Calculated properties

Within PBEsol, YNbSi in I4/mmm is found to have a volume of 20 Å³ per atom.
MgZnHg2SeTe3 in Pmm2 was studied in GAM, where its volume equals 34 Å³ per atom.
Within r2SCAN, ordered Ti₃Mo₁.₅W₀.₅Rh in I4mm, no. 107 is found to have a volume of 15 Å³ per atom.
As measured, CdF2 (Fm-3m) has a volume of 13.03 Å³/atom (diffraction). Within r2SCAN, CdF₂ in P4₂/mnm, no. 136 is found to have a volume of 15 Å³ per atom.
Within PBEsol, SrAuO₂ in R3̄m, no. 166 is found to have a volume of 19 Å³ per atom.
Within SevenNet-0 (machine-learned potential), Zr3Ta2AlC2 in P3m1 is found to have a volume of 17 Å³ per atom.
TaNb₂W₃ in P4/mmm, no. 123 was studied in r2SCAN, where its volume equals 17 Å³ per atom.
CaZn2O3 in Immm was studied in MACE-MPA-0 (machine-learned potential), where its volume equals 12 Å³ per atom.
ordered ZnS₀.₅Te₀.₅ in I4̄2d, no. 122 was studied in Stillinger-Weber (force field), where its volume equals 24 Å³ per atom.
Within r2SCAN, CdAlSbSe in R3m, no. 160 is found to have a volume of 29 Å³ per atom.
Pd5Se in P-1 was studied in HSE06, where its volume equals 15 Å³ per atom.
Within PBEsol, MgIn₂As₂ in P6₃/mmc, no. 194 is found to have a volume of 25 Å³ per atom.